{"compound": "tetragonal Al₄WTa", "space_group": "P4/mmm, no. 123", "method": "PBEsol", "density [g/cm³]": 8.368, "average nearest-neighbor distance [Å]": 2.702, "a [Å]": 3.168, "c lattice constant [Å]": 9.345, "⟨d⟩ from the Al site to its 10 NNs [Å]": 2.788}
{"compound": "rhombohedral TeSe₃", "space_group": "R3̄c, no. 167", "method": "r2SCAN", "remark": "doubtful", "density [g/cm³]": 6.029}
{"compound": "hcp Zn", "space_group": "P63/mmc", "method": "PBEsol", "density [g/cm³]": 7.690, "average nearest-neighbor distance [Å]": 2.613, "a [Å]": 2.613, "c lattice constant [Å]": 4.774, "⟨d⟩ from the Zn site to its 12 NNs [Å]": 2.719, "measured": "density 7.13 g/cm³ (distorted hcp), a = 2.664, c = 4.945 Å (hcp, 298 K)"}
{"compound": "tetragonal Ru₂YP₂", "space_group": "I4/mmm, no. 139", "method": "PBEsol", "density [g/cm³]": 7.687, "average nearest-neighbor distance [Å]": 2.479, "a [Å]": 4.009, "c lattice constant [Å]": 9.490, "⟨d⟩ from the P site to its 5 NNs [Å]": 2.338}
{"compound": "B2 RuAl", "space_group": "Pm-3m", "system": "+2.4% biaxial strain in the (001) plane", "method": "PBEsol", "density [g/cm³]": 7.864, "average nearest-neighbor distance [Å]": 2.600, "shortest bond length from Al to its first coordination sphere [Å]": 2.600, "maximum distance from Al to its first-shell neighbors [Å]": 2.600, "out-of-plane strain normal to (001) [%]": -2.200, "measured": "unstrained RuAl (B2, Pm-3m): density 7.95 g/cm³"}
{"compound": "cubic ordered Zr₀.₂₅Hf₀.₇₅N", "space_group": "Pm3̄m, no. 221", "method": "PBEsol", "density [g/cm³]": 12.32, "average nearest-neighbor distance [Å]": 2.257, "a [Å]": 4.515, "⟨d⟩ from the Hf site to its 6 NNs [Å]": 2.257}
{"compound": "YZrB4", "space_group": "Pmmm", "method": "PBEsol", "density [g/cm³]": 5.670, "average nearest-neighbor distance [Å]": 2.080, "average distance between Y and its 12 nearest neighbours [Å]": 2.624, "average distance between Zr and its 12 nearest neighbours [Å]": 2.584}
{"compound": "tetragonal Nb₄CN₂", "space_group": "I4/mmm, no. 139", "method": "PBEsol", "density [g/cm³]": 8.195, "average nearest-neighbor distance [Å]": 2.138, "a [Å]": 4.388, "c lattice constant [Å]": 8.663, "mean first-shell distance at the Nb site [Å]": 2.178}
{"compound": "trigonal Sn₂PtPd", "space_group": "P3̄m1, no. 164", "method": "PBEsol", "density [g/cm³]": 11.24, "average nearest-neighbor distance [Å]": 2.728, "a [Å]": 4.101, "c lattice constant [Å]": 5.465, "⟨d⟩ from the Pt site to its 8 NNs [Å]": 2.728}
{"compound": "trigonal TaSiC₂", "space_group": "P3m1, no. 156", "method": "r2SCAN", "density [g/cm³]": 7.891, "average nearest-neighbor distance [Å]": 1.960, "a [Å]": 3.224, "c lattice constant [Å]": 10.90, "⟨d⟩ from the Ta site to its 4 NNs [Å]": 2.066}
{"compound": "ScAlN2", "space_group": "P4/nmm", "method": "r2SCAN", "density [g/cm³]": 4.143, "average nearest-neighbor distance [Å]": 2.007, "a [Å]": 3.081, "c lattice constant [Å]": 8.440, "⟨d⟩ from the Al site to its 6 NNs [Å]": 2.115}
{"compound": "Cr3Si-type Ta₃Si", "method": "PBEsol", "density [g/cm³]": 14.54, "average nearest-neighbor distance [Å]": 2.611, "a [Å]": 5.071, "⟨d⟩ from the Ta site to its 14 NNs [Å]": 2.947, "measured": "Ta3Si (PTi3 type, P42/n): density 14.11 g/cm³"}
{"compound": "tetragonal AlNiAgTi", "space_group": "P4mm, no. 99", "method": "PBEsol", "density [g/cm³]": 7.019, "average nearest-neighbor distance [Å]": 2.564, "a [Å]": 2.866, "c lattice constant [Å]": 6.954, "⟨d⟩ from the Ag site to its 14 NNs [Å]": 2.935}
{"compound": "tetragonal IrS₂", "space_group": "P4₂/mnm, no. 136", "method": "r2SCAN", "density [g/cm³]": 8.033, "average nearest-neighbor distance [Å]": 2.332, "a [Å]": 5.355, "c lattice constant [Å]": 3.695, "⟨d⟩ from the S site to its 3 NNs [Å]": 2.345, "measured": "IrS2 (orthorhombic, Pnma): density 8.43 g/cm³"}
{"compound": "BaBe2N2", "space_group": "I4/mcm", "method": "PBEsol", "density [g/cm³]": 4.628, "average nearest-neighbor distance [Å]": 1.900, "a [Å]": 5.642, "c lattice constant [Å]": 8.267, "⟨d⟩ from the Ba site to its 16 NNs [Å]": 2.990, "measured": "a = 5.665, c = 8.394 Å (powder, Rietveld refinement)"}
{"compound": "Rb4Cl3F", "space_group": "Pm-3m", "method": "PBEsol", "density [g/cm³]": 2.975, "average nearest-neighbor distance [Å]": 3.194, "a [Å]": 6.389, "average distance between Cl and its 6 nearest neighbours [Å]": 3.194, "average distance between F and its 6 nearest neighbours [Å]": 3.194}
{"compound": "half-Heusler ScPdSb", "space_group": "F-43m", "method": "PBEsol", "density [g/cm³]": 7.293, "average nearest-neighbor distance [Å]": 2.723, "a [Å]": 6.289, "⟨d⟩ from the Pd site to its 8 NNs [Å]": 2.723}
{"compound": "antiperovskite AlLa₃N", "space_group": "Pm3̄m, no. 221", "method": "PBEsol", "density [g/cm³]": 5.979, "average nearest-neighbor distance [Å]": 2.722, "a [Å]": 5.028, "⟨d⟩ from the Al site to its 12 NNs [Å]": 3.555, "measured": "a = 5.095 Å (X-ray powder diffraction)"}
{"compound": "cubic AgK₃Br₄", "space_group": "Pm3̄m, no. 221", "method": "PBEsol", "density [g/cm³]": 3.608, "average nearest-neighbor distance [Å]": 3.153, "a [Å]": 6.306, "average distance between Ag and its 6 nearest neighbours [Å]": 3.153, "average distance between K and its 6 nearest neighbours [Å]": 3.153}
{"compound": "tetragonal TaHfC₂", "space_group": "P4/nmm, no. 129", "system": "2 + 2 superlattice", "method": "PBEsol", "density [g/cm³]": 13.81, "average nearest-neighbor distance [Å]": 2.222, "a [Å]": 3.195, "c lattice constant [Å]": 9.032, "average distance between Ta and its 6 nearest neighbours [Å]": 2.244, "average distance between Hf and its 6 nearest neighbours [Å]": 2.275, "measured": "Ta0.5Hf0.5C (alloy, rock salt, Fm-3m): density 13.6 g/cm³ (X-ray diffraction)"}
{"compound": "tetragonal ordered Rb₀.₅K₀.₅Cl", "space_group": "P4/mmm, no. 123", "method": "PBEsol", "density [g/cm³]": 2.464, "average nearest-neighbor distance [Å]": 3.205, "average distance between K and its 6 nearest neighbours [Å]": 3.205, "average distance between Rb and its 6 nearest neighbours [Å]": 3.205, "measured": "Rb0.5K0.5Cl (alloy, rock salt, Fm-3m): density 2.434 g/cm³ (300 K, X-ray density)"}
{"compound": "rock-salt CsBr", "space_group": "Fm3̄m, no. 225", "method": "PBEsol", "density [g/cm³]": 3.807, "average nearest-neighbor distance [Å]": 3.594, "a [Å]": 7.187, "⟨d⟩ from the Br site to its 6 NNs [Å]": 3.594, "measured": "a = 7.23 Å (β, rock-salt); CsBr (CsCl type, Pm-3m): density 4.44 g/cm³ (293 K)"}
{"compound": "MgZnS2", "space_group": "P-4m2", "method": "PBEsol", "density [g/cm³]": 3.063, "average nearest-neighbor distance [Å]": 2.362, "average distance between Zn and its 4 nearest neighbours [Å]": 2.339, "average distance between Mg and its 4 nearest neighbours [Å]": 2.430}
{"compound": "tetragonal Nb₃CN₂", "space_group": "I4/mmm, no. 139", "method": "PBEsol", "density [g/cm³]": 8.250, "average nearest-neighbor distance [Å]": 2.177, "a [Å]": 3.114, "c lattice constant [Å]": 13.23, "⟨d⟩ from the Nb site to its 6 NNs [Å]": 2.203}
{"compound": "tetragonal ZnNa₂", "space_group": "I4/mcm, no. 140", "method": "PBEsol", "density [g/cm³]": 2.390, "average nearest-neighbor distance [Å]": 2.933, "a [Å]": 7.928, "c lattice constant [Å]": 4.923, "⟨d⟩ from the Zn site to its 10 NNs [Å]": 3.068}
{"compound": "B2 AgMg", "method": "PBEsol", "density [g/cm³]": 6.223, "average nearest-neighbor distance [Å]": 2.840, "a [Å]": 3.279, "⟨d⟩ from the Mg site to its 8 NNs [Å]": 2.840, "measured": "density 6.033 g/cm³ (beta', single crystal, 300 K), a = 3.32 Å (B2)"}
{"compound": "trigonal SnPdAuGa", "space_group": "P3m1, no. 156", "method": "PBEsol", "density [g/cm³]": 10.63, "average nearest-neighbor distance [Å]": 2.650, "a [Å]": 3.947, "c lattice constant [Å]": 5.693, "⟨d⟩ from the Ga site to its 6 NNs [Å]": 2.655}
{"compound": "tetragonal ordered In₀.₂₅Sc₀.₂₅Al₀.₅N", "space_group": "I4̄, no. 82", "method": "PBEsol", "density [g/cm³]": 4.494, "average nearest-neighbor distance [Å]": 1.958, "a [Å]": 4.687, "c lattice constant [Å]": 9.074, "⟨d⟩ from the Sc site to its 4 NNs [Å]": 2.090}
{"compound": "rhombohedral LaCsS₂", "space_group": "R3̄m, no. 166", "method": "PBEsol", "density [g/cm³]": 4.418, "average nearest-neighbor distance [Å]": 3.043, "a [Å]": 4.287, "c lattice constant [Å]": 23.80, "⟨d⟩ from the Cs site to its 6 NNs [Å]": 3.497, "measured": "a = 4.306, c = 24.08 Å (α-NaFeO2 type, X-ray diffraction)"}
{"compound": "hcp K", "space_group": "P6₃/mmc, no. 194", "method": "PBEsol", "density [g/cm³]": 0.914, "measured": "K (Im-3m): density 862 kg/m³ (293 K)"}
{"compound": "cubic SnInNb₆", "space_group": "Pm3̄, no. 200", "method": "r2SCAN", "density [g/cm³]": 8.802, "average nearest-neighbor distance [Å]": 2.704, "a [Å]": 5.304, "average distance between Sn and its 12 nearest neighbours [Å]": 2.957, "average distance between In and its 12 nearest neighbours [Å]": 2.973}
{"compound": "A15 Ta3Au", "space_group": "Pm-3n", "method": "PBEsol", "density [g/cm³]": 17.72, "average nearest-neighbor distance [Å]": 2.664, "a [Å]": 5.176, "⟨d⟩ from the Au site to its 12 NNs [Å]": 2.894, "measured": "a = 5.22 Å (diffraction)"}